Q: What does revPBE give for Ga2Sn [P63/mmc] (remark: doubtful)?
A: The D(E) averaged from about 0.2 eV below to about 0.2 eV above EF is 0.365 states/eV per atom.

Task: estimate the PBE result for W₂Ti₂Si₃Ge [Pmm2, No. 25] (under biaxial strain of +1% in the (010) plane).
Answer: D(E) averaged from about 0.2 eV below to about 0.2 eV above EF 0.426 states/eV per atom

Q: What does LDA give for BaSrCoNiO5 [Pmmm] (at 8 GPa)?
A: The D(E) averaged from about 0.2 eV below to about 0.2 eV above EF is 0.746 states/eV per atom, the DOS spin polarization near EF is -71.33 % and the maximum spin magnetic moment on a single atom is 1.794 Bohr magnetons.

Task: estimate the LAK result for Zr₃Ti₃In₂C₂ [Pmmm, No. 47].
Answer: D(E) averaged from about 0.2 eV below to about 0.2 eV above EF 0.672 states/eV per atom

Q: What does PBE give for LuSr₂VO₆ [P4/mmm, No. 123]?
A: The D(E) averaged from about 0.2 eV below to about 0.2 eV above EF is 0.177 states/eV per atom.

Q: What does PBEsol give for SrGa₃ [Pm3̄m, No. 221] (remark: doubtful)?
A: The D(E) averaged from about 0.2 eV below to about 0.2 eV above EF is 0.499 states/eV per atom and the mean Fermi velocity ⟨vF⟩ is 7.801 10⁵ m/s.

Task: estimate the LDA result for HfTiGe₂ [Pmma, No. 51] (ε_biax = +1.5% in the (001) plane, all other strains zero) (remark: doubtful: the cell may not be fully relaxed).
Answer: D(E) averaged from about 0.2 eV below to about 0.2 eV above EF 0.483 states/eV per atom, E_strain 9.089 meV/atom and mean in-plane stress σ∥ (positive = tensile) 5.093 GPa

Q: What does r2SCAN give for Ni₃As [P6₃/mmc, No. 194]?
A: The D(E) averaged from about 0.2 eV below to about 0.2 eV above EF is 0.838 states/eV per atom.

Task: estimate the LDA result for W₃Pt₂Si₄ [C2/m, No. 12].
Answer: D(E) averaged from about 0.2 eV below to about 0.2 eV above EF 0.508 states/eV per atom

Task: estimate the LDA result for Pd₃Au₃Sn₂ [Pmm2, No. 25] (under biaxial strain of -1.6% in the (001) plane).
Answer: D(E) averaged from about 0.2 eV below to about 0.2 eV above EF 0.418 states/eV per atom

As measured, NiFe (alloy, Fm-3m) has an ordered moment of 2.6 μB (for Fe, neutron diffuse scattering).
Q: What does PBEsol give for NiFe [R3̄m, No. 166]?
A: The D(E) averaged from about 0.2 eV below to about 0.2 eV above EF is 0.904 states/eV per atom, the mean Fermi velocity ⟨vF⟩ is 3.506 10⁵ m/s, the DOS spin polarization near EF is -57.34 % and the maximum spin magnetic moment on a single atom is 2.539 Bohr magnetons.

Task: estimate the PBE result for SrHg2Si2 [Imm2] (+2.4% biaxial strain in the (001) plane, other dimensions held).
Answer: D(E) averaged from about 0.2 eV below to about 0.2 eV above EF 0.340 states/eV per atom, E_strain 8.423 meV/atom and mean in-plane stress σ∥ (positive = tensile) 2.221 GPa

Q: What does LDA give for WVSSe₃ [P3m1, No. 156] (lattice parameters set to WMoSSe₃ values)?
A: The D(E) averaged from about 0.2 eV below to about 0.2 eV above EF is 0.430 states/eV per atom, the DOS spin polarization near EF is -6.91 % and the maximum spin magnetic moment on a single atom is 0.474 Bohr magnetons.

Q: What does PBE give for HfTi₂TaN₄ [P2/m, No. 10]?
A: The D(E) averaged from about 0.2 eV below to about 0.2 eV above EF is 0.433 states/eV per atom.

Task: estimate the PBEsol result for Ti₄VCN₄ [Immm, No. 71] (ε_biax = +1.6% in the (001) plane, all other strains zero).
Answer: D(E) averaged from about 0.2 eV below to about 0.2 eV above EF 0.481 states/eV per atom, E_strain 10.34 meV/atom and mean in-plane stress σ∥ (positive = tensile) 10.96 GPa

Q: What does PW91 give for SnCd2Se3 [I4/mmm] (-1.2% biaxial strain in the (100) plane)?
A: The D(E) averaged from about 0.2 eV below to about 0.2 eV above EF is 0.162 states/eV per atom.